vdW-DF3-opt2 predicts that scheelite-type BaWO4 has a volume of 16.7 Å³/atom.

B3LYP gives Bi2CdS4 in C2/m a volume of 28.0 Å³/atom.

In experiments on Tl3PS4 (Pnma), the volume is 26.53 Å³/atom (diffraction). HSE06+D3 gives Tl3PS4 in Pnma a volume of 25.7 Å³/atom.

Measurements on Pb4FeSb6S14 (P21/c) find a volume of 24.14 Å³/atom (diffraction). vdW-DF-cx predicts that jamesonite Pb4FeSb6S14 (remark: it relaxed far from the starting structure) has a volume of 22.7 Å³/atom.

Measurements on AlBr3 (P21/c) find a volume of 34.16 Å³/atom (293 K, diffraction). HSEsol gives aluminum bromide (AlBr3) in P2_1/c (remark: it relaxed far from the starting structure) a volume of 40.1 Å³/atom.

In experiments on Zn2MoO4(TeO3) (P21), the volume is 14.14 Å³/atom (293 K, diffraction). RPBE predicts that Zn2MoO4(TeO3) in P21 (remark: it relaxed far from the starting structure) has a volume of 19.7 Å³/atom.

HSE gives vacancy-ordered double perovskite Cs2SnBr6 in Fm-3m a volume of 39.0 Å³/atom.

Measurements on RhGa3 (Cmc21) find a volume of 15.56 Å³/atom (diffraction). r²SCAN gives intermetallic RhGa3 in P4_2/mnm a volume of 17.3 Å³/atom.

When LaB4 (P4/mbm) is measured, the volume is 11.21 Å³/atom (diffraction). r2SCANh predicts that lanthanum boride (LaB4) in P4/mbm has a volume of 11.2 Å³/atom.

When ZrO2 (Fm-3m) is measured, the volume is 10.99 Å³/atom (diffraction). PBE+D3 gives cubic ZrO2 in Fm-3m a volume of 11.0 Å³/atom.

Experimentally, Ba2TbNbO6 (I4/m) has a volume of 15.19 Å³/atom (diffraction). r2SCAN+D4 predicts that Ba2TbNbO6 in I4/m has a volume of 15.1 Å³/atom.

When Cs3Cu2I5 (Pnma) is measured, the volume is 42.57 Å³/atom (diffraction). MS2 predicts that cesium copper iodide (Cs3Cu2I5) in Pnma has a volume of 43.3 Å³/atom.

In the lab, K2ZnSn2Se6 (P4/ncc) shows a volume of 29.55 Å³/atom (293 K, diffraction). MS2 gives potassium zinc tin selenide (K2ZnSn2Se6) in P4/ncc a volume of 30.6 Å³/atom.

vdW-DF-cx gives O3-LiVO2 a volume of 8.5 Å³/atom.

When K2CuIn3Se6 (C2/c) is measured, the volume is 28.88 Å³/atom (293 K, diffraction). SCAN gives potassium copper indium selenide (K2CuIn3Se6) in C2/c a volume of 29.2 Å³/atom.

Experiment gives Cd4P2I3 (Pbca) a volume of 28.83 Å³/atom (diffraction). vdW-DF-cx gives Cd4P2I3 in Pbca a volume of 28.4 Å³/atom.

In the lab, Ba3Gd2P4S16 (Pbcn) shows a volume of 24.87 Å³/atom (293 K, diffraction). GGA-PBEsol gives Ba3Gd2P4S16 in Pbcn a volume of 24.3 Å³/atom.

Experiment gives CuHg(SeO3)2 (P21/c) a volume of 14.51 Å³/atom (293 K, diffraction). SCAN gives CuHg(SeO3)2 in P21/c a volume of 14.7 Å³/atom.

When Na2In2SiS6 (Cc) is measured, the volume is 24.43 Å³/atom (293 K, diffraction). vdW-DF3-opt2 gives Na2In2SiS6 in Cc a volume of 24.6 Å³/atom.

In the lab, PbO2 (P42/mnm) shows a volume of 13.87 Å³/atom (diffraction). GGA-PBEsol predicts that β-PbO2 has a volume of 14.2 Å³/atom.

In experiments on CdS (P63mc), the volume is 25.12 Å³/atom (diffraction). r²SCAN gives hexagonal CdS a volume of 25.4 Å³/atom.

In the lab, La2MgTiO6 (P21/c) shows a volume of 12.10 Å³/atom (diffraction). BLYP gives La2MgTiO6 in P21/c a volume of 12.9 Å³/atom.

Measurements on Rh2S3 (Pbcn) find a volume of 15.54 Å³/atom (diffraction). vdW-DF2 gives Rh2S3 in Pbcn a volume of 17.6 Å³/atom.

Experiment gives Cd2SnO4 (Pbam) a volume of 12.51 Å³/atom (diffraction). HSE06+D3 gives orthorhombic Cd2SnO4 a volume of 12.3 Å³/atom.

As measured, BaHgS2 (Pmc21) has a volume of 27.86 Å³/atom (296 K, diffraction). optB86b-vdW gives barium mercury sulfide (BaHgS2) in Pmc2_1 a volume of 27.7 Å³/atom.

As measured, NiAl (Pm-3m) has a volume of 11.96 Å³/atom (diffraction). OFR2 predicts that B2 NiAl in Pm-3m has a volume of 11.7 Å³/atom.

rVV10 gives rock-salt HfC in Fm-3m a volume of 12.8 Å³/atom.

optB86b-vdW gives MnAl2O4 spinel in Fd-3m a volume of 9.9 Å³/atom.

Experiment gives ZnO (P63mc) a volume of 11.90 Å³/atom (293 K, diffraction). GGA-PBE predicts that wurtzite ZnO has a volume of 12.3 Å³/atom.

In the lab, V2O3 (R-3c) shows a volume of 9.91 Å³/atom (diffraction). revPBE gives corundum-type V2O3 in R-3c a volume of 10.1 Å³/atom.

As measured, SeO2 (P42/mbc) has a volume of 14.58 Å³/atom (139 K, diffraction). PBE+D3 predicts that SeO2 in P42/mbc has a volume of 15.2 Å³/atom.

When CsTbCdSe3 (Cmcm) is measured, the volume is 31.23 Å³/atom (153 K, diffraction). optB88-vdW gives cesium terbium cadmium selenide (CsTbCdSe3) in Cmcm a volume of 31.6 Å³/atom.